Calculated properties

GGA-PBEsol gives MgGa2S2Se2 (#5) a mean atomic volume of 23.3 Å³/atom.
GGA-PBEsol predicts that Ag2YTe2F (#65) has a mean atomic volume of 25.1 Å³/atom.
GGA-PBEsol gives Ti2ZrSnO8 (#82) a mean atomic volume of 10.6 Å³/atom.
MACE-MPA-0 (machine-learned potential) gives MnCoB2 (#31) a mean atomic volume of 7.7 Å³/atom.
PET-MAD-S 1.6 (machine-learned potential) predicts that titania (TiO2) (#137) (P = 8 GPa) has a mean atomic volume of 9.4 Å³/atom. Measurements on TiO2 (P42/mnm) at ambient pressure find a volume of 10.41 Å³/atom (diffraction).
rev-vdW-DF2 gives Sb2Ga3N3As2 (#160) a mean atomic volume of 17.0 Å³/atom.
GGA-PBEsol predicts that Ca2La (#227) has a mean atomic volume of 40.7 Å³/atom.
r²SCAN predicts that CoV2RuO6 (#146) (remark: doubtful) has a mean atomic volume of 9.9 Å³/atom.
GGA-PBEsol predicts that Co2AuCu3Sn6 (#149) (+3.6% uniaxial deformation along [11-20]) has a mean atomic volume of 18.5 Å³/atom.
DFT-LDA gives K2GeF6 (P-3m1) (+0.75% uniaxial strain along [0001]) a mean atomic volume of 12.9 Å³/atom. Measurements on unstrained K2GeF6 (P-3m1) find a volume of 14.13 Å³/atom (diffraction).
GGA-PBEsol gives HfZrN2 (P-6m2) a mean atomic volume of 11.9 Å³/atom.
PET-OMat-S (machine-learned potential) predicts that titanium (Ti) (#139) has a mean atomic volume of 17.2 Å³/atom. Experimentally, Ti (P63/mmc) has a volume of 17.66 Å³/atom (diffraction).
GGA-PBE predicts that palladium ditelluride (PdTe2) (#205) (P = 4 GPa) has a mean atomic volume of 23.8 Å³/atom. Experimentally, PdTe2 (P-3m1) at ambient pressure has a volume of 23.90 Å³/atom (113 K, diffraction).
PET-OMat-S (machine-learned potential) predicts that Sn6S3Se2Te (P2/m) has a mean atomic volume of 27.3 Å³/atom.
PET-MAD-S 1.6 (machine-learned potential) predicts that Ta3WC4 (#15) (+0.8% uniaxial deformation along [100]) has a mean atomic volume of 10.9 Å³/atom.
PET-MAD-S 1.6 (machine-learned potential) gives PbCaF4 (R-3m) a mean atomic volume of 15.5 Å³/atom.
PET-OMat-S (machine-learned potential) predicts that ordered Hf0.5Ti0.5O2 (#4) (+3% uniaxial deformation along [001]) has a mean atomic volume of 11.0 Å³/atom.
RPBE predicts that Y2ScInN4 (P2/m) has a mean atomic volume of 13.9 Å³/atom.
rVV10 predicts that Hf2ZrVSe8 (#164) has a mean atomic volume of 24.6 Å³/atom.
BLYP predicts that Ta6CN2 (#149) (-1.6% (10-10) biaxial strain) has a mean atomic volume of 13.8 Å³/atom.
DFT-LDA gives Mg3CdO4 (Cm) a mean atomic volume of 12.0 Å³/atom.
SevenNet-l3i5 (machine-learned potential) gives Cu2AuSn (#225) a mean atomic volume of 16.2 Å³/atom.
DFT-LDA predicts that MoGeSi (P4mm) has a mean atomic volume of 13.9 Å³/atom.
r²SCAN gives ordered Sn0.125Si0.375Ge0.5 (#8) (-0.75% (100) biaxial strain) a mean atomic volume of 22.8 Å³/atom.